crystal, symmetry, system, method, remark, result, experiment
Ti4GaC3 MAX phase, -, (10-12) facet, r2SCAN meta-GGA, -, work function 3.49 eV, -
Na2MgGeO4, Pc, (230) facet, r2SCAN meta-GGA, may be polar, surface energy σ 0.93 J/m2, -
GeSi3Te4, R3m, temperature: 300, HSE06 hybrid DFT, -, "lattice thermal conductivity along the c axis at 300 K (BTE, HSE06) 2.97 W/mK", -
Cu2InS3, Cc, (33-1) facet, r2SCAN meta-GGA, -, surface energy σ 0.56 J/m2, -
ZrNi4P2, P42/mnm, -, r2SCAN meta-GGA, -, "r2SCAN electron-phonon resistivity at 300 K in the lowest-resistivity direction, including any SOC correction 36.87 μΩ·cm", -
LiInGe2O6, C2/c, -, G₀W₀@r2SCAN, -, "calculated E_g^dir (G0W0, no excitonic effects) 5.51 eV", -
Y4As3S, I4/mmm, -, r2SCAN+rVV10, -, ρ 5.39 g/cc; energy relative to competing phases 0 meV atom⁻¹; energy of cohesion 5.70 eV per atom; DOS at E_F 0.20 per eV per atom, -
SrBiBS4, C2/m, -, r2SCAN+rVV10, -, volume per atom 23.1 Å3/atom, -
Cd3ZnSe4, P-43m, -, Boltzmann equation in the hybrid HSE06, -, "HSE06 BTE fraction of phonon thermal conductivity arising from intermode tunneling at 300 K 2.04 %; lattice thermal conductivity anisotropy ratio κ_max/κ_min at 300 K (BTE, HSE06) 1.00; lattice contribution to the thermal conductivity at 300 K, minimized over direction (Boltzmann equation, HSE06 hybrid functional) 6.92 W/mK; HSE06 mean relative line width of the phonon modes at 300 K from the Peierls-Boltzmann equation 2.12 %; average lattice thermal conductivity at 300 K (HSE06) 6.92 W/mK", -
CsCl-type osmium monosilicide, -, -, r2SCAN meta-GGA, -, root-mean-square band velocity at E_F 11.81 10⁵ m/s; plasma frequency ω_p along a 6.18 eV; intraband plasma frequency for b-axis polarisation 6.18 eV; intraband plasma frequency for c-axis polarisation 6.18 eV, -
Sc3Mg2Zr, P4/mmm, -, r2SCAN meta-GGA, -, formation energy per atom -0.03 eV per atom, -
lithium orthozirconate, Cmcm, -, r2SCAN meta-GGA, -, net spin moment 0.00 μB per atom, -
BaSr3Ti4O12, I4mm, -, r2SCANh, without LO-TO splitting, highest phonon wavenumber at q = 0 (without LO–TO splitting) 808 1/cm, -
lanthanum fluoride selenide, P63/mmc, -, HSE06 hybrid DFT, -, calculated band gap 2.63 eV, "band gap 2.81 eV (powder, diffuse reflectance)"
copper(I) telluride, P-3m1, -, HSE06 hybrid DFT, -, volume per atom 21.1 Å3/atom, -
Sr4Al6O12Te, I-43m, -, r2SCAN meta-GGA, -, bulk modulus 87 GPa, -
Nd2GeI2, P-3m1, -, HSE06+D3, 4f moments left out, net spin moment 0.00 μB per atom, -
BaPrBi, I4/mmm, -, r2SCAN meta-GGA, -, ρ 6.77 g/cc; energy relative to competing phases 27 meV atom⁻¹; DOS at E_F 0.84 per eV per atom, -
NbSn, P213, (100) facet, r2SCAN meta-GGA, -, work function 4.12 eV, -
AgCuAl2O4, P-6m2, -, r2SCAN meta-GGA, -, modulus of rigidity (G) 72 GPa; modulus of elasticity 190 GPa, -
CuCd2BS4, I-4, temperature: 300, r2SCAN meta-GGA, -, "κ_L along the highest-κ direction at 300 K (r2SCAN, BTE) 4.35 W/mK; direction-averaged phonon thermal conductivity of the isotopically pure crystal at 300 K from the Boltzmann transport equation with r2SCAN 3.97 W/mK; r2SCAN BTE 4ph share of heat-carrying phonon scattering at T = 300 K 13.0 %; mean free path above which phonons carry half of the heat at 300 K (Boltzmann transport, r²SCAN) 94.8 nm; lattice thermal conductivity along the a axis at 300 K from the Boltzmann transport equation with r2SCAN 4.35 W/mK; κ_L along b at 300 K (r2SCAN, phonon BTE) 4.35 W/mK", -
Cu3SbTe4, I-42m, (101) facet, r2SCAN+rVV10, -, surface energy σ 0.47 J/m2, -
CrZrO4, C2/c, -, Boltzmann equation in r2SCAN+U, -, "off-diagonal share of the phonon thermal conductivity at 300 K in an r2SCAN+U BTE calculation 8.87 %; mean phonon Γ/ω (r2SCAN+U, 300 K) 2.4 %", -
scheelite-type yttrium arsenate, I41/a, -, r2SCAN+rVV10, -, formation energy per atom -2.68 eV per atom, -
ScNi4Sn, F-43m, -, r2SCAN meta-GGA, -, ρ 8.29 g/cc; energy relative to competing phases -20 meV atom⁻¹; energy of cohesion 4.67 eV per atom; DOS at E_F 0.72 per eV per atom, -
Hf4CdC3, P63/mmc, -, r2SCAN meta-GGA, -, "signed spin polarisation of the current (majority +, minority −) 0.00 %; ω_p,min over all directions 1.77 eV; maximum plasma frequency over all directions 4.14 eV; ρλ 24.7 10⁻¹⁶ Ω m²; resistivity–mean free path product along the most favorable axis 18.5 10⁻¹⁶ Ω m²; ρλ figure of merit along the least favorable axis 76.7 10⁻¹⁶ Ω m²", -
scheelite strontium tungstate, I41/a, -, "derived from AMSET without the carriers' screening of phonons (r2SCAN's bands fitted to HSE06's, with spin-orbit coupling), and from the phonons' Boltzmann equation (r2SCAN)", -, "ZT_max (n-type, T = 900 K, κ_ph scaled from 300 K) 0.106", -
CaLaGe3, Cmcm, -, r2SCAN meta-GGA, -, spectral width of the hyperbolic region 0.00 eV; chroma C* 2; lightness L* 72.4; a* (CIE 1976 L*a*b*) 2; CIELAB b* -1; plasma energy (minimum over polarisation directions) 2.18 eV, -
beta-manganese sulfide, F-43m, -, r2SCAN meta-GGA, -, TDDFT absorption depth at 30.4 nm 71.4 nm; TDDFT absorption depth at 58.4 nm 16.4 nm; reflectivity at 30.4 nm (TDDFT) 0.13 %; reflectivity at 58.4 nm (TDDFT) 7.6 %, -
BaSr4O5, R-3m, -, r2SCAN meta-GGA, -, volume per atom 17.9 Å3/atom, -
ZrSiO3, R-3, temperature: 300, Boltzmann equation in PBEsol, -, "average phonon thermal conductivity at 300 K from Boltzmann transport with the PBEsol functional 7.22 W/mK; smallest principal value of the PBEsol BTE lattice thermal conductivity tensor at 300 K 7.17 W/mK; ratio of highest to lowest directional lattice thermal conductivity at 300 K from the Boltzmann transport equation with PBEsol 1.01; mean relative phonon linewidth at 300 K (BTE, PBEsol) 1.86 %; relative contribution of phonon coherences to the lattice thermal conductivity at 300 K (BTE, PBEsol) 4.59 %", -
chalcopyrite lithium aluminum telluride, -, -, "r2SCAN with independent particles and HSE06's gap, where absorption reaches 1 per μm", 0.51 eV above the gap, E(α = 1 μm⁻¹) 3.63 eV, -